Li3VO4 (Pmn21), +1.5% biaxial strain in the (001) plane, other dimensions held / DFT-PBEsol / static dielectric constant: 7.1 [experimental value: unstrained Li3VO4 (Pmn21): static permittivity 6.65 (powder, microwave dielectric measurement)]
SnSiS2Se2, sheet, +2.4% biaxial strain in its plane / PBEsol+D3(BJ) / theoretical E$_g$^dir: 0.632 eV
zirconium(IV) sulfide, atomically thin sheet, under an in-plane biaxial strain of -1% / GFN1-xTB (tight binding) / lowest ω$_{opt}$(Γ) (< 0 if imaginary): 172.0 cm-1
TiNbVN3 (Imm2), +3.38% shear strain between [100] and [001] / SCAN / density of states N(E) averaged over approximately E$_F$ ± 0.2 eV: 0.516 states/eV per atom
rhombohedral InAlO$_3$ (R3m, rhombohedral) / DFT-PBE / lowest ω$_{opt}$(Γ) (< 0 if imaginary): 176.8 cm-1 / average high-frequency dielectric constant: 4.030 / static refractive index n(0) averaged over directions: 2.007 / signed birefringence (n$_ε$ − n$_ω$): -0.065
rhombohedral In$_4$P$_2$AsSb (R3m, rhombohedral) / PET-OMat-S (machine-learned potential) / formation enthalpy: -0.16 eV per atom
Sn2Si4C3Ge3 (P3m1) / DFT-PBEsol / V/N: 17.4 Å^3/atom
hexagonal Ge2Sb2Te5 (P-3m1) / rev-vdW-DF2 / theoretical band-gap energy: 0.23 eV [experimental value: optical gap 0.5 eV (hexagonal)]
cubic Ti$_2$CoSi (F$\bar{4}$3m, cubic), (001) in-plane biaxial strain of +2%, no out-of-plane cell relaxation / DFT (LDA) / maximum local spin moment: 1.246 μ_B / energy relative to the unstrained structure: 12.16 meV atom⁻¹ / direction-averaged in-plane stress σ$_{ip}$ (positive for tension): 7.305 GPa
monoclinic TaIrO$_4$ (P2$_1$/c, monoclinic) / DFT-PBEsol / V/N: 10.2 Å^3/atom
rhombohedral LaFeAl$_2$O$_6$ (R32, rhombohedral), keeping the LaLuAl$_2$O$_6$ lattice / DFT-PBE / m$_e$*: 1.74 m0
orthorhombic AuAsS (Pnma, orthorhombic) / DFT-PBE / V/N: 23.7 Å^3/atom
tetragonal HfZr$_2$TiO$_8$ (I$\bar{4}$2m, tetragonal), (110)-plane biaxial strain: -1% / DFT-r2SCAN / energy relative to the unstrained structure: 0.976 meV atom⁻¹ / direction-averaged in-plane stress σ$_{ip}$ (positive for tension): -1.498 GPa
tetragonal Ba$_3$Sc$_2$S$_6$ (I4/mmm, tetragonal) / DFT-PBE / bulk modulus: 48 GPa
monoclinic Nb$_4$As$_3$P (C2, monoclinic), (010)-plane biaxial strain: +0.8% / DFT-PBEsol / energy relative to the unstrained structure: 2.221 meV atom⁻¹ / direction-averaged in-plane stress σ$_{ip}$ (positive for tension): 2.767 GPa
monoclinic Pt$_2$RuIrSi$_4$ (Pm, monoclinic), P = 12 GPa / LAK / magnetic moment: 0.03 Bohr magnetons per atom